orthorhombic ZrGeTe4 (Cmc21, No. 36) (based on the r²SCAN-rVV10 crystal structure) was studied in B3LYP (remark: it relaxed far from the starting structure), where its calculated smallest direct gap equals 1.32 eV.
Within HSE06+D3, Th7Rh3 (P63mc) is found to have a total magnetic moment per atom of 0.00 μB per atom.
Experimentally, Pb7Bi4Se13 (C2/m) has a volume of 28.43 Å³/atom (100 K, diffraction). monoclinic Pb7Bi4Se13 (C2/m, No. 12) was studied in BEEF-vdW, where its average volume per atom equals 31.4 Å3/atom.
As measured, ScIr (Pm-3m) has a formation enthalpy of -179.4 kJ/mol (powder, direct synthesis calorimetry). B2 ScIr was studied in r²SCAN+rVV10, corrected for spin-orbit coupling, where its ΔE_f equals -1.09 eV/atom.
ZnWO4 (P2/c) was studied in LAK, where its calculated smallest direct gap equals 3.52 eV.
tetragonal HfAu2 (I4/mmm, No. 139) was studied in MS2, where its ΔE_f equals -0.61 eV/atom.
Experiment gives AgIO3 (Pca21) a band gap of 3.4 eV (approximate value). Within r²SCAN+rVV10 with independent particles and HSE06's gap, where absorption reaches 1 per μm, orthorhombic silver iodate (AgIO3) (Pca21, No. 29) (based on the r²SCAN-rVV10 crystal structure) (remark: by direct transitions alone, 0.14 eV above the indirect gap) is found to have a calculated optical bandgap of 3.97 eV.
o-lithium tetrahydroborate was studied in AM05, where its cell parameter a equals 7.573 angstrom, its lattice constant b equals 4.360 angstrom and its unit-cell edge length c equals 6.471 angstrom.
monoclinic tantalum tetrachloride (TaCl4) (C2/m, No. 12) was studied in hybrid DFT (HSE06), where its calculated energy band gap equals 2.29 eV.
As measured, NaIO4 (I41/a) has a formation enthalpy of -429.28 kJ/mol (298 K). scheelite-type sodium periodate was studied in HSE06, corrected for spin-orbit coupling, where its ΔE_f equals -0.54 eV/atom.
In experiments on BaTiO3 (P4mm), the formation enthalpy is -1659.8 kJ/mol, or -3.4405 eV/atom (298 K). cubic BaTiO3 (Pm-3m) was studied in optB86b-vdW, where its ΔE_f equals -3.36 eV/atom.
In experiments on ZnSeO3 (phase not stated), the formation enthalpy is -155.9 kcal/mol (298 K). orthorhombic zinc selenite (ZnSeO3) (Pbca, No. 61) was studied in DFT (PBEsol), where its ΔE_f equals -1.13 eV/atom.
Within RPBE, triclinic NaYbP2S6 (P-1, No. 2) is found to have a cell parameter a of 7.203 angstrom, a lattice constant b of 7.494 angstrom, a unit-cell edge length c of 9.544 angstrom, a lattice angle α of 85.00 deg, a lattice angle β of 87.18 deg and a unit-cell parameter γ of 87.68 deg.
Experiment gives Cu2MgSiS4 (Pmn21) a band gap of 3.2 eV (powder, UV/Vis/NIR diffuse reflectance). Cu2MgSiS4 (Pmn21) (on the r2SCAN structure) was studied in r²SCAN with independent particles and HSE06's gap, where absorption reaches 1 per μm, where its calculated optical bandgap equals 3.32 eV.
In the lab, NiCr2O4 (Fd-3m) shows a C44 of 83.5 GPa (spinel). cubic nickel chromite was studied in hybrid DFT (HSE06), where its elastic stiffness c33 equals 260 GPa, its elastic stiffness c44 equals 87.7 GPa and its elastic stiffness c66 equals 87.7 GPa.
When Mg4Ta2O9 (P-3c1) is measured, the volume is 10.82 Å³/atom (diffraction). Within hybrid DFT (HSE06), corundum-type Mg4Ta2O9 (P-3c1, No. 165) is found to have an average volume per atom of 10.8 Å3/atom.
Experiment gives Mn3Sn (P63/mmc) an ordered moment of 2.54 μB (single crystal, for Mn, single-crystal neutron diffraction at 300 K). hexagonal Mn3Sn (P63/mmc, No. 194) was studied in revPBE, where its Mn spin moment equals 3.15 μ_B.
tetragonal dimolybdenum nitride (Mo2N) (I41/amd, No. 141) was studied in r²SCANh, where its total magnetic moment per atom equals 0.00 μB per atom.
In experiments on BaBr2 (Pnma), a = 8.276, b = 4.956, c = 9.919 Å (diffraction, on the paper's own axes). orthorhombic barium bromide (Pnma, No. 62) was studied in vdW-DF-cx, where its cell parameter a equals 8.165 angstrom, its lattice constant b equals 4.908 angstrom and its unit-cell edge length c equals 9.869 angstrom.
Experimentally, Ta2AlC (P63/mmc) has a bulk modulus of 251 GPa (MAX phase). Ta2AlC MAX phase (P63/mmc, No. 194) was studied in PBE0, where its bulk modulus K equals 206 GPa.
Experiment gives Cs2HgSn3S8 (P212121) a = 7.667, b = 12.341, c = 17.901 Å (293 K, diffraction, on the paper's own axes). Cs2HgSn3S8 (P212121) was studied in DFT (PBEsol), where its cell parameter a equals 7.684 angstrom, its lattice constant b equals 12.350 angstrom and its unit-cell edge length c equals 17.909 angstrom.
Within HSE06+D3, double perovskite Cs2NaFeCl6 (Fm-3m) (remark: in its own antiferromagnetic order) is found to have a total magnetic moment per atom of 0.00 μB per atom.
Within RPBE, tetragonal GdAg2 (I4/mmm, No. 139) (remark: in its own antiferromagnetic order) is found to have a total magnetic moment per atom of 0.00 μB per atom.
orthorhombic K2PdSe10 (Pbam, No. 55) (based on the r²SCAN-rVV10 crystal structure) was studied in r²SCANh, where its calculated energy band gap equals 1.56 eV.